Calculated properties

crystal & symmetry & case & functional & remark & result & experiment \\
\hline
ScCl$_3$ & R$\bar{3}$, No. 148 & - & rev-vdW-DF2 & - & ΔH$_f$ -2.32 eV/atom & formation enthalpy -943.8 kJ/mol, or -2.445 eV/atom (298 K) \\
alpha-Bi$_2$Mo$_3$O$_{12}$ & - & - & optB86b-vdW & - & lattice parameter along the a axis 7.731 Å; unit-cell edge length b 11.433 Å; cell parameter along the c axis 11.862 Å; interaxial angle β 114.79 deg & - \\
CuSO$_4$·5H$_2$O & P$\bar{1}$, No. 2 & - & revPBE+D3 & - & lattice parameter along the a axis 5.990 Å; unit-cell edge length b 6.022 Å; cell parameter along the c axis 10.822 Å; unit-cell parameter α 77.84 deg; interaxial angle β 82.46 deg; unit-cell parameter γ 73.40 deg & a = 5.968, b = 6.096, c = 10.637 Å (single crystal, 100 K, single-crystal X-ray diffraction, on the paper's own axes) \\
chalcopyrite CdSiAs$_2$ & I$\bar{4}$2d, No. 122 & on the r2SCAN structure & QSGW with the vertex & - & calculated E$_g$ 1.56 eV & band gap 1.6 eV \\
zabuyelite (Li$_2$CO$_3$) & C2/c, No. 15 & - & vdW-DF-cx & - & lattice parameter along the a axis 8.409 Å; unit-cell edge length b 5.027 Å; cell parameter along the c axis 6.188 Å; interaxial angle β 114.52 deg & a = 8.345, b = 4.975, c = 6.16 Å (4 K, neutron powder diffraction, on the paper's own axes) \\
Na2O2 & P-62m & - & B3LYP & - & volume per atom 12.5 Å³/atom & volume 12.40 Å³/atom (diffraction) \\
NaV$_2$O$_5$ & Pmmn, No. 59 & - & PBE+U & - & ΔH$_f$ -2.42 eV/atom & - \\
CaTi2O4-type MgCr$_2$O$_4$ & - & - & vdW-DF-cx & in its own antiferromagnetic order & net spin moment 0.00 μ_B/atom & - \\
Cr$_3$B$_4$ & Immm, No. 71 & - & BEEF-vdW & - & volume per atom 8.0 Å³/atom & volume 8.20 Å³/atom (diffraction) \\
alpha-Fe2O3 & R-3c & - & MS2 & - & Fe spin moment 0.86 μB & ordered moment 4.6 μB (for Fe) \\
Li$_2$PbGeS$_4$ & I$\bar{4}$2m, No. 121 & - & r²SCAN+D3 & - & volume per atom 20.5 Å³/atom & - \\
Pb3O4 & P42/mbc & - & GGA-PBEsol & - & calculated E$_g$ 1.17 eV & band gap 2.14 eV (red lead) \\